formula & symmetry & case & experimental value & theory & remark & computed bandgap energy [eV] \\
\hline
CaAl$_{2}$HfO$_{6}$ & R32 & at 10 GPa & - & HSE06@PBE & - & 5.99 \\
SiMoN$_{2}$F$_{4}$ & Amm2 & - & - & GLLB-SC & - & 4.00 \\
orthorhombic perovskite lanthanum scandate & - & - & band gap = 6.0 eV (onset of optical conductivity) & PW91 & - & 3.90 \\
AlB$_{5}$P$_{6}$ & Cm & - & - & HSE06@PBE & - & 1.74 \\
magnesia (MgO) & F$\bar{4}$3m & lattice fixed to that of ZnO & unstrained MgO (Fm-3m): band gap = 7.8 eV & GGA-PBE & - & 3.88 \\
Na$_{2}$La$_{2}$Sn$_{3}$O$_{10}$ & I4/mmm & - & - & r2SCAN+D3(BJ) & - & 2.62 \\
TaTi$_{4}$C$_{5}$ & R$\bar{3}$m & +3% axial strain in the [0001] direction & - & r²SCAN & - & 0.00 \\
InBNAs & Pmm2 & - & - & DFT-LDA & - & 0.00 \\
rock salt lutetium mononitride & - & - & band gap = 1.55 eV (rock-salt) & GGA-PBEsol & doubtful: the gap is so narrow that the bands may be crossed or inverted & 0.06 \\
ZrSiC$_{2}$ & R3m & (0001) biaxial strain, ε = +1.5% & - & PBEsol+SOC & - & 0.99 \\
SrAl$_{2}$HfO$_{6}$ & P4/mmm & at 1.5 GPa & - & PBE0@PBE & - & 4.61 \\
MnFePtNi & Pmmm & +3% (010) biaxial strain, out-of-plane dimension fixed & - & GGA-PBEsol & not the ground state & 0.00 \\
Ag$_{2}$TaSbO$_{6}$ & R$\bar{3}$ & - & - & HSE06@PBE & - & 3.40 \\
Y$_{2}$TaNbO$_{8}$ & Immm & at 10 GPa & - & HSE06@PBE & - & 4.45 \\
SnCdS$_{2}$ & - & 2D sheet & - & vdW-DF-cx & - & 1.82 \\
SiZrO4 & P21/c & at 3 GPa & SiZrO4 (phase not stated) at ambient pressure: band gap = 6.5 eV & revPBE & - & 2.77 \\
ZrNb$_{7}$ & P2/m & (100) biaxial strain, ε = -2.25% & - & optB88-vdW & - & 0.00 \\
AlInSb$_{2}$ & P$\bar{4}$m2 & +1.5% axial strain along [001] at fixed cross-section & - & GGA-PBE & - & 0.59 \\
HfWTi2O8 & Cmmm & - & - & PBEsol+U & - & 0.00 \\
In$_{5}$GaAlN$_{7}$ & R3m & - & - & HSE06+D3(BJ)-ATM & - & 0.90 \\
Pd8Ge3Si & Pmm2 & at 8 GPa & - & GGA-PBEsol & - & 0.00 \\
CdZn$_{5}$S$_{6}$ & P3m1 & (0001) biaxial strain, ε = +2% & - & PBEsol+D3 & - & 1.58 \\
PtCu$_{4}$ & R$\bar{3}$m & (0001) biaxial strain, ε = +1% & - & GGA-PBEsol & - & 0.00 \\
3C-silicon carbide & F$\bar{4}$3m & shear strain of +4.5% between the [001] and [110] directions & unstrained SiC (3C, F-43m): band gap = 2.2 eV (bulk) & GW (G0W0 from LDA) & - & 2.02 \\